DFT results

Task: estimate the rVV10 result for HfSnSe₂Te₂ in P3m1.
Answer: energy of formation -0.57 eV/atom

Q: What does r²SCAN give for W₂TeO₉ in Imma (Imma order with 67% unlike pairs) (remark: doubtful: it includes the strain energy of another functional's geometry)?
A: The energy of formation is -1.82 eV/atom.

Task: estimate the PBEsol result for KBiZr₂O₆ in Amm2.
Answer: energy of formation -2.71 eV/atom

Q: What does PBEsol give for Ni2Ge in Pnma (remark: doubtful: it includes the strain energy of another functional's geometry)?
A: The energy of formation is -0.36 eV/atom.
Experiment gives it a formation enthalpy of -26.3 kcal/mol (298 K).

Task: estimate the PBE result for Hf₃GeO₈ in Amm2 (remark: doubtful: it includes the strain energy of another functional's geometry).
Answer: energy of formation -2.95 eV/atom

Q: What does PBE give for ordered Ta₀.₅Nb₀.₅O₂ in Cmmm (remark: doubtful: it includes the strain energy of another functional's geometry)?
A: The energy of formation is -2.58 eV/atom.

Task: estimate the LDA result for Mg3Ru2 in P4132 (remark: doubtful: it includes the strain energy of another functional's geometry).
Answer: energy of formation -0.10 eV/atom

Task: estimate the PBE result for ScGaO₃ in Pm3̄m.
Answer: energy of formation -1.50 eV/atom

Q: What does PBEsol give for LiPdGaCl₆ in P3̄1c?
A: The energy of formation is -0.97 eV/atom.

Q: What does PBEsol give for Ba₂LaTaO₆ in R3̄?
A: The energy of formation is -3.17 eV/atom.

Q: What does LAK give for Ge2SbInO5 in P3m1 (remark: doubtful: it includes the strain energy of another functional's geometry)?
A: The energy of formation is -1.01 eV/atom.

Q: What does PW91 give for SiMoN2F4 in Amm2 (remark: doubtful: it includes the strain energy of another functional's geometry)?
A: The energy of formation is -1.89 eV/atom.

Task: estimate the PET-OMAD-S (machine-learned potential) result for ScTaCdAs in Pmmn.
Answer: energy of formation -0.22 eV/atom

Task: estimate the PET-OMAD-S (machine-learned potential) result for Hf₃Cu₄Ge₂ in P6̄2m.
Answer: energy of formation -0.48 eV/atom

Q: What does PBEsol give for lanthanum scandate (LaScO₃) in C2/m?
A: The energy of formation is -3.54 eV/atom.

Q: What does LAK give for CrB-type calcium monosilicide (remark: doubtful: it includes the strain energy of another functional's geometry)?
A: The energy of formation is -0.49 eV/atom.
In experiments on CaSi (Cmcm), the formation enthalpy is -99.21 kJ/mol, or -0.5141 eV/atom (powder, 298 K, Knudsen effusion mass spectrometry and microbalance).